DFT (PBEsol) gives monoclinic Cs4MoWO4S4 [C2, No. 5] a mean atomic volume of 28 Å³ per atom.

TM predicts that tetragonal GaAsS4 [I-4, No. 82] has a mean atomic volume of 23 Å³ per atom.

r2SCAN-L predicts that Ta4Nb3 [P6/mmm] (-1.2% biaxial strain in the (0001) plane) has a mean atomic volume of 18 Å³ per atom.

rVV10 gives trigonal ReNiPdSe6 [P312, No. 149] a mean atomic volume of 21 Å³ per atom.

r2SCAN+rVV10 predicts that trigonal Mg2Al2Te4Se [P-3m1, No. 164] (uniaxial strain ∥ [1-100]: +1%) has a mean atomic volume of 29 Å³ per atom.

r2SCAN meta-GGA predicts that Ag2ZnO2 [Ibam] has a mean atomic volume of 18 Å³ per atom.

PET-MAD-S 1.6 (machine-learned potential) predicts that monoclinic Mg2NiN2 [C2/m, No. 12] (ε_biax = +3% in the (001) plane) has a mean atomic volume of 12 Å³ per atom.

PBEsol+D3(BJ) gives rhombohedral HgZn4STe4 [R3m, No. 160] (uniaxial strain ∥ [1-100]: +1%) a mean atomic volume of 26 Å³ per atom.

DFT (PBEsol) gives hexagonal Ag2AlGaO4 [P-6m2, No. 187] (2/2 superlattice) a mean atomic volume of 11 Å³ per atom.

optPBE-vdW predicts that rhombohedral Mg4ZnS3Se2 [R3m, No. 160] has a mean atomic volume of 24 Å³ per atom.

DFT (PBEsol) gives trigonal Sn2GeSTe2 [P3m1, No. 156] (pressure: 2 GPa) a mean atomic volume of 26 Å³ per atom.

PET-OMAD-S (machine-learned potential) gives AgTlSe [Pnma] (-0.8% biaxial strain in the (010) plane) a mean atomic volume of 23 Å³ per atom. Measurements on unstrained AgTlSe (Pnma) find a volume of 25.11 Å³/atom (diffraction).

GFN1-xTB (tight binding) gives rhombohedral Ga4BP5 [R3m, No. 160] a mean atomic volume of 20 Å³ per atom.

r2SCAN meta-GGA gives wurtzite-stannite MgCu2SiS4 (ε_biax = -2.4% in the (010) plane) a mean atomic volume of 18 Å³ per atom. As measured, unstrained MgCu2SiS4 (Pmn21) has a volume of 18.83 Å³/atom (293 K, diffraction).

r2SCAN meta-GGA gives tetragonal calcium squarate [I41/amd, No. 141] a mean atomic volume of 14 Å³ per atom.

DFT-LDA predicts that cubic ScNiAs [F-43m, No. 216] has a mean atomic volume of 15 Å³ per atom.

PBEsol+D3(BJ) gives Cd3ZnSe4 [P-43m] a mean atomic volume of 26 Å³ per atom.

HSE06+D3(BJ) predicts that monoclinic N2SeS2O2 [C2/c, No. 15] has a mean atomic volume of 18 Å³ per atom.

r2SCAN-L gives cubic V7Pt [Im-3m, No. 229] a mean atomic volume of 13 Å³ per atom.

PET-OMAD-S (machine-learned potential) predicts that monoclinic MgSiP2O8 [C2/m, No. 12] has a mean atomic volume of 10 Å³ per atom.

AM05 predicts that trigonal Ge3Si [P3m1, No. 156] (ε_biax = +2% in the (0001) plane) has a mean atomic volume of 23 Å³ per atom.

r2SCAN+rVV10 gives Zr2AgSi [P4/mmm] a mean atomic volume of 18 Å³ per atom.

MS0 predicts that rhombohedral lunar caustic [R3c, No. 161] has a mean atomic volume of 13 Å³ per atom. Measurements on AgNO3 (Pbca) find a volume of 12.97 Å³/atom (diffraction).

PET-MAD-S 1.6+D3(BJ) (machine-learned potential) predicts that hexagonal tungsten silicide (ε_biax = +1% in the (10-10) plane) has a mean atomic volume of 13 Å³ per atom. Measurements on unstrained WSi2 (I4/mmm) find a volume of 13.48 Å³/atom (diffraction).

HSE06 hybrid DFT predicts that tetragonal erbium disilicide [I41/amd, No. 141] (remark: doubtful: it relaxed to a cell whose proportions differ from the given one's by over 8%) has a mean atomic volume of 20 Å³ per atom.

vdW-DF2 gives tetragonal LaYSbN2 [I4mm, No. 107] a mean atomic volume of 24 Å³ per atom.

DFT (PBEsol) predicts that trigonal Zr5TiO3 [P31m, No. 157] has a mean atomic volume of 15 Å³ per atom.

OFR2 predicts that Nb [Im-3m] has a mean atomic volume of 18 Å³ per atom. Experimentally, it has a volume of 17.98 Å³/atom (diffraction).

r2SCAN-L predicts that orthorhombic MgCuAl [Imma, No. 74] has a mean atomic volume of 15 Å³ per atom.

PET-MAD-S 1.6 (machine-learned potential) predicts that NbMo4 [P-1] has a mean atomic volume of 16 Å³ per atom.

HSE12s predicts that trigonal AuSnAs [P3m1, No. 156] has a mean atomic volume of 22 Å³ per atom.

DFT (PBEsol) gives orthorhombic ScGa2AlN4 [Cmmm, No. 65] (ε_biax = +2% in the (010) plane) a mean atomic volume of 10 Å³ per atom.